InAl3 (P-6m2), on the lattice of CdAl3 / LDA (remark: without LO-TO splitting) / maximum zone-center phonon frequency (no LO-TO splitting) 332 cm^-1
orthorhombic Ti2PbSrO6 (Pmm2) / PBEsol (remark: without LO-TO splitting) / maximum zone-center phonon frequency (no LO-TO splitting) 717 cm^-1
MoWS4, two-dimensional structure, uniaxial strain ε_yy = +1.5%, y in-plane and ⊥ shortest lattice vector / PBEsol (remark: without LO-TO splitting) / maximum zone-center phonon frequency (no LO-TO splitting) 457 cm^-1
BiSb3SeTe5 (Cm) / PET-MAD-S 1.6+D3(BJ) (machine-learned potential) (remark: without LO-TO splitting) / maximum zone-center phonon frequency (no LO-TO splitting) 187 cm^-1
tetragonal Fe2YLaO6 (P4/mmm) / PET-OMat-S (machine-learned potential) (remark: without LO-TO splitting) / maximum zone-center phonon frequency (no LO-TO splitting) 716 cm^-1
orthorhombic Zr3HfO8 (Pmm2), ε_biax = +1.6% in the (100) plane, all other strains zero / PBE (remark: without LO-TO splitting) / maximum zone-center phonon frequency (no LO-TO splitting) 662 cm^-1
B2 GaCo, uniaxial strain ∥ [110]: -3.6%, transverse dimensions constant / PET-OMAD-S (machine-learned potential) (remark: without LO-TO splitting) / maximum zone-center phonon frequency (no LO-TO splitting) 281 cm^-1
GaSbP2 (P-4m2) / PBEsol (remark: without LO-TO splitting) / maximum zone-center phonon frequency (no LO-TO splitting) 308 cm^-1
hexagonal CuNb (P-6m2) / PET-OMat-S (machine-learned potential) (remark: without LO-TO splitting) / maximum zone-center phonon frequency (no LO-TO splitting) 223 cm^-1
cooperite (PtS) / GFN1-xTB (tight binding) (remark: doubtful: it relaxed to a cell whose proportions differ from the given one's by over 8%; without LO-TO splitting) / maximum zone-center phonon frequency (no LO-TO splitting) 370 cm^-1
trigonal YInScN3 (P-3m1) / PET-OMAD-S (machine-learned potential) (remark: without LO-TO splitting) / maximum zone-center phonon frequency (no LO-TO splitting) 601 cm^-1
Cd2GaNbO6 (P4/mmm) / SevenNet-l3i5 (machine-learned potential) (remark: without LO-TO splitting) / maximum zone-center phonon frequency (no LO-TO splitting) 756 cm^-1
orthorhombic TaSr2ScO6 (Pmm2) / MACE-MPA-0 (machine-learned potential) (remark: without LO-TO splitting) / maximum zone-center phonon frequency (no LO-TO splitting) 786 cm^-1
MnAgGe (I4/mmm) / PET-OMat-S (machine-learned potential) (remark: without LO-TO splitting) / maximum zone-center phonon frequency (no LO-TO splitting) 219 cm^-1
trigonal AlScN2 (P-3m1), (0001) in-plane biaxial strain of +1.5% / PET-OMAD-S (machine-learned potential) (remark: without LO-TO splitting) / maximum zone-center phonon frequency (no LO-TO splitting) 715 cm^-1
rutile-type ZrO2 (P4_2/mnm) / rigid-ion Morse (force field) (remark: without LO-TO splitting) / maximum zone-center phonon frequency (no LO-TO splitting) 929 cm^-1 [experimental value: ZrO2 (monoclinic, P21/c): highest zone-centre phonon 753 cm⁻¹ (powder, Raman spectroscopy)]